Computed values

r2SCAN+rVV10 predicts that NiPt₂Cr (P4/mmm) has a density of states within about 0.4 eV of the Fermi level of 0.924 states/eV per atom, a spin polarisation near the Fermi level of 27.16 % and a largest spin moment on one atom of 3.025 μB.

PBEsol gives alpha-Ti (P63/mmc) a density of states within about 0.4 eV of the Fermi level of 1.299 states/eV per atom, a Drude plasma energy (mean over directions) of 3.947 eV, a Drude plasma energy (in the basal plane) of 3.917 eV, a Drude plasma energy (along c) of 4.006 eV, a resistivity times mean free path, ρλ (mean over directions) of 11.35 10⁻¹⁶ Ω m² and a resistivity times mean free path, ρλ (in the basal plane) of 12.31 10⁻¹⁶ Ω m². Experimentally, Ti (P63/mmc) has a plasma energy of 2.52 eV (Drude fit by eye to infrared optical constants).

rVV10 gives HfTiSn2S4Se4 (P1) (remark: doubtful: it relaxed to a cell whose proportions differ from the given one's by over 8%) a density of states within about 0.4 eV of the Fermi level of 0.272 states/eV per atom, a shear modulus (Hill average) of 15.42 GPa, a Young's modulus (Hill average) of 39.72 GPa, a highest zone-centre vibration of the computed cell of 320.1 cm⁻¹, an energy of mixing from TiSnS2Se2 and HfSnS2Se2 in the Cm structure of 2.056 meV/atom and a Poisson's ratio (Hill average) of 0.288.

HSE06 gives CoFeMn₂Y₂Ge₄ (C222) a density of states within about 0.4 eV of the Fermi level of 0.254 states/eV per atom, a spin polarisation near the Fermi level of -31.83 %, a largest spin moment on one atom of 4.039 μB and an energy of mixing from YMnFeGe2 and YMnCoGe2 in the I-4m2 structure of 0.620 meV/atom.

PBEsol gives MgYB₄ (P6/mmm) (superlattice, 1/1 stacking) a density of states within about 0.4 eV of the Fermi level of 0.292 states/eV per atom, a shear modulus (Hill average) of 108.0 GPa, a Young's modulus (Hill average) of 261.8 GPa, an elastic constant C11 of 355.3 GPa, an elastic constant C12 of 72.26 GPa and an elastic constant C13 of 59.11 GPa.

r2SCAN+SOC gives Zn₆Cu₂Ag₂LuLa (Imm2) (under biaxial strain of -1.6% in the (010) plane) a density of states within about 0.4 eV of the Fermi level of 0.422 states/eV per atom.

HSE06 gives NiY₂Mg (Cmmm) a density of states within about 0.4 eV of the Fermi level of 0.588 states/eV per atom.

r²SCAN gives LuB (P2₁/m) a density of states within about 0.4 eV of the Fermi level of 0.535 states/eV per atom and a highest zone-centre vibration of the computed cell of 940.7 cm⁻¹.

vdW-DF-C09 gives Zr₄YO₉ (P1) (at p = 5 GPa) a density of states within about 0.4 eV of the Fermi level of 0.293 states/eV per atom.

PBEsol predicts that Y3Zr3Sb5As (Cm) has a density of states within about 0.4 eV of the Fermi level of 0.478 states/eV per atom, a shear modulus (Hill average) of 41.71 GPa, a Young's modulus (Hill average) of 107.4 GPa, a highest zone-centre vibration of the computed cell of 215.8 cm⁻¹, an energy of mixing from YZrSb2 and YZrAs2 in the R-3m structure of 7.593 meV/atom and a Poisson's ratio (Hill average) of 0.288.

HSE06 predicts that GaAl₂Ni₃Fe₃Ta₃ (Imm2) has a density of states within about 0.4 eV of the Fermi level of 0.184 states/eV per atom, a spin polarisation near the Fermi level of 55.43 % and a largest spin moment on one atom of 1.721 μB.

r²SCAN predicts that CoNiMn2 (P4/mmm) has a density of states within about 0.4 eV of the Fermi level of 0.472 states/eV per atom, a spin polarisation near the Fermi level of 56.86 %, a highest zone-centre vibration of the computed cell of 310.9 cm⁻¹, a largest spin moment on one atom of 3.484 μB and an energy of mixing from NiMn and CoMn in the Pm-3m structure of -41.44 meV/atom.